DD-r2SCANH predicts that Be(BF4)F (space group #19) has a minimum direct energy gap less the fundamental gap with the dielectric-dependent hybrid DD-r²SCANH of 0.08 eV.
PBE predicts that antiperovskite Ca3PbO has a volume per atom of 23.1 Å³ per atom. When it is measured, the volume is 22.77 Å³/atom (diffraction).
r2SCAN gives CsTlSn2Te6 (space group P1) an E_form of -0.41 eV atom⁻¹.
r2SCAN predicts that KCuSe (space group #160) has a ρ of 3.91 g cm⁻³, an energy above the lowest-energy combination of other phases of 103 meV/atom and an atomization energy per atom of 3.14 eV atom⁻¹.
r2SCAN gives VCuZn2Ga2 (space group #129) a bulk modulus K of 127 GPa.
r2SCAN gives CaBe2As2 (space group P-3m1) a theoretical bandgap energy of 0.98 eV.
PBE predicts that KBrO3 (space group R3m) has an E_form of -0.62 eV atom⁻¹. Measurements on KBrO3 (R3m) find a formation enthalpy of -360.2 kJ/mol, or -0.7466 eV/atom (298 K).
r2SCAN+U fit to orders gives CoVSiO5 (space group #9) (transition: Néel) a Curie-Weiss temperature from energy mapping of 6 K.
HSE06 predicts that Cs2SnSb2S6 (space group #147) has a theoretical bandgap energy of 1.99 eV.
PBE gives Li5Fe2H13 (space group #148) a total magnetic moment per atom of 0.00 μ_B/atom.
r2SCAN predicts that Ra2PbFeO6 (space group #99) has a total magnetic moment per atom of 0.00 μ_B/atom.
r2SCAN+rVV10 predicts that CsI2Br (space group Pnma) has a ρ of 4.55 g cm⁻³, an energy above the lowest-energy combination of other phases of -16 meV/atom and an atomization energy per atom of 2.35 eV atom⁻¹.
r2SCAN+rVV10 gives NaAcTc2O6 (space group #51) a maximum local moment m_max of 1.35 μB, a μ0M of 0.00 T and a ferromagnetic stabilization energy relative to the lowest competing magnetic order of -352 meV per magnetic atom.
PBE predicts that CsCaBr2Cl (space group #74) has a ρ of 3.38 g cm⁻³, an energy above the lowest-energy combination of other phases of -1 meV/atom and an atomization energy per atom of 3.47 eV atom⁻¹.
r2SCAN predicts that PbBiO2F (space group C2/m) has a volume per atom of 17.6 Å³ per atom.
r2SCAN predicts that In2SiS4 (space group #82) has a volume per atom of 25.9 Å³ per atom.
r2SCAN+U+rVV10 fit to orders predicts that Fe(OH)3 (ferric hydroxide) (space group #9) (transition: Néel) has a Curie-Weiss temperature from energy mapping of -627 K, a magnon bandwidth W from a fit to the energies of magnetic configurations of 61 meV and a spin-wave velocity vsw from exchange constants fitted to different magnetic orders of 21.9 km s⁻¹.
PBEsol gives LaMnPt (space group Pnma) a volume per atom of 20.9 Å³ per atom.
r2SCAN+rVV10 predicts that Sc5S6 (space group C2/m) has a ρ of 3.34 g cm⁻³, an atomization energy per atom of 5.84 eV atom⁻¹ and a DOS at the Fermi level of 0.422 per eV per atom.
r2SCAN gives ScW2Rh (space group #99) an E_form of -0.12 eV atom⁻¹.
r2SCAN predicts that Nb2BP (space group #194) has a ρ of 6.67 g cm⁻³, an energy above the lowest-energy combination of other phases of 41 meV/atom, an atomization energy per atom of 6.55 eV atom⁻¹ and a DOS at the Fermi level of 0.27 per eV per atom.
the free ion's multiplets predicts that antiperovskite Sm3SnC has an effective magnetic moment of the free f ion at 300 K of 1.6 μB.
r2SCAN+U gives Cs2CdMnCl6 (space group #123) an E_form of -1.87 eV atom⁻¹.
r2SCAN+rVV10 predicts that Na2CdTiS4 (space group P2/c) has an E_form of -1.31 eV atom⁻¹.
r2SCAN+U gives calcite-type VBO3 (space group R-3c) an E_form of -2.64 eV atom⁻¹.
r2SCAN gives NiMn(CN)3 (space group C2/m) a maximum local moment m_max of 3.96 μB, a μ0M of 0.00 T and a ferromagnetic stabilization energy relative to the lowest competing magnetic order of -31 meV per magnetic atom.
r2SCAN+D4 gives PtBrCl (space group #4) a volume per atom of 24.4 Å³ per atom.
r2SCAN gives Sr3La2Mn2O9 (space group I4mm) (remark: the magnetic order is undecided) a total magnetic moment per atom of 0.50 μ_B/atom.
r2SCAN gives MgRh2In (space group #225) a volume per atom of 15.6 Å³ per atom.
r2SCAN predicts that LiCa3 (space group P4/mmm) has an E_form of 0.01 eV atom⁻¹.
HSE06 predicts that Cs3Ho2F9 (space group #194) (remark: 4f moments left out) has a total magnetic moment per atom of 0.00 μ_B/atom.
r2SCAN gives LiPt3 (space group P63/mmc) a volume per atom of 14.3 Å³ per atom.